Calculations on Cd5S4Se [Imm2] with r²SCAN yield an atomic volume of 26.1 A^3/atom.
Calculations on trigonal EuZn2P2 [P-3m1, #164] with r²SCAN yield a net magnetic moment μ of 1.40 μB/atom. As measured, it has a saturation moment per atom of 1.36 μB (trigonal CaAl2Si2-type, single crystal, 2 K, SQUID magnetisation isotherm).